First-principles data

Hf<sub>3</sub>TaSe<sub>7</sub>Te (space group P3m1) by rVV10 → cell length a 3.752 Å, unit cell dimension c 25.22 Å
mackinawite (FeS) (space group P4/nmm) by rVV10 → cell length a 3.613 Å, unit cell dimension c 5.022 Å, theoretical density 4.453 g/cc, ⟨d<sub>NN</sub>⟩ 2.183 Å, average interlayer distance d 5.022 Å [observed: a = 3.675, c = 5.03 Å (mackinawite), density = 4.3 g/cm³ (mackinawite, natural mineral, minor Ni, calculated from X-ray cell)]
hexagonal CdS, sulfur-site chlorine (Cl<sub>S</sub>), 1 in 18 by PBEsol → cell length a 4.148 Å, unit cell dimension c 6.774 Å, average nearest-neighbor distance at the 4-coordinate dopant site 2.763 Å, change in average atomic volume 1.715 %
GaBAs2 (space group R3m) by PBEsol → cell length a 3.691 Å, unit cell dimension c 18.48 Å
2H-MoTe<sub>2</sub>, under -2% of biaxial strain in the (0001) plane by rev-vdW-DF2 → cell length a 3.463 Å, unit cell dimension c 14.21 Å [observed: unstrained MoTe2 (P63/mmc): a = 3.52, c = 13.91 Å (single crystal, 100 K, single-crystal X-ray diffraction)]
2H-SiC, carbon-site nitrogen (N<sub>C</sub>), 1 in 18 by r2SCAN → cell length a 3.076 Å, unit cell dimension c 5.025 Å, average nearest-neighbor distance at the 4-coordinate dopant site 1.909 Å, change in average atomic volume -0.358 %
CoSO (space group P3m1) by PBE+D3(BJ) → cell length a 3.016 Å, unit cell dimension c 4.494 Å, theoretical density 5.020 g/cc, ⟨d<sub>NN</sub>⟩ 2.030 Å, average interlayer distance d 4.494 Å
monoclinic Cu<sub>2</sub>GeS<sub>3</sub> by PBEsol → cell length a 6.402 Å, b lattice parameter 11.16 Å, unit cell dimension c 6.435 Å, theoretical density 4.527 g/cc, ⟨d<sub>NN</sub>⟩ 2.247 Å, lattice parameter β (conventional cell) 109.2 ° [observed: a = 5.3 Å (on the paper's own axes), density = 4.413 g/cm³ (monoclinic, calculated from X-ray cell)]
ordered Sb<sub>2</sub>Se<sub>1.5</sub>Te<sub>1.5</sub>, tellurium-site sulfur (S<sub>Te</sub>) (site 3 of 3) in a sheet, 1 in 6 by r2SCAN → cell length a 4.130 Å, b lattice parameter 7.169 Å, thickness between the outermost atoms 7.250 Å, average nearest-neighbor distance at the 3-coordinate dopant site 2.684 Å, ΔA<sub>atom</sub>/A<sub>atom</sub> -1.410 %
Zr<sub>3</sub>Ta<sub>4</sub>C<sub>7</sub> (space group C2/m), carbon-site phosphorus (P<sub>C</sub>) (next to 6 Ta), 7.14% P by r2SCAN → cell length a 14.21 Å, b lattice parameter 3.261 Å, unit cell dimension c 7.990 Å, average nearest-neighbor distance at the 6-coordinate dopant site 2.453 Å, change in average atomic volume 3.218 %
SSeTe2W2 (space group P3m1, #156), point defect Br(Se), 1 in 4 by r²SCAN+D3(BJ) → cell length a 3.375 Å, unit cell dimension c 13.47 Å, average nearest-neighbor distance at the 3-coordinate dopant site 2.632 Å, change in average atomic volume -0.151 %
rock-salt ScN (space group Fm-3m) by r2SCAN → cell length a 4.498 Å, theoretical density 4.303 g/cc, ⟨d<sub>NN</sub>⟩ 2.249 Å, average distance d<sub>avg</sub> from Sc to the 6 nearest atoms 2.249 Å [observed: a = 4.501 Å (rock-salt, relaxed), density = 4.21 g/cm³ (cubic, theoretical density)]
PbSiSe3 (space group R3m), Ga substituting for Pb, 25% Ga by rev-vdW-DF2 → cell length a 3.693 Å, unit cell dimension c 31.93 Å, average nearest-neighbor distance at the 3-coordinate dopant site 2.317 Å, change in average atomic volume -0.519 %
ordered CdSe<sub>0.5</sub>Te<sub>0.5</sub> (space group P3m1) by PBE → cell length a 4.518 Å, unit cell dimension c 7.394 Å, theoretical density 5.481 g/cc, ⟨d<sub>NN</sub>⟩ 2.725 Å, minimum interatomic distance 2.679 Å
Ti<sub>2</sub>HfCN<sub>2</sub> (space group I4mm) by PBEsol → cell length a 3.069 Å, unit cell dimension c 13.14 Å
ordered Zr<sub>0.5</sub>Ti<sub>0.5</sub>Si<sub>2</sub> (space group F222) by PBE → cell length a 4.966 Å, b lattice parameter 8.491 Å, unit cell dimension c 8.808 Å, theoretical density 4.497 g/cc, ⟨d<sub>NN</sub>⟩ 2.608 Å, minimum interatomic distance 2.589 Å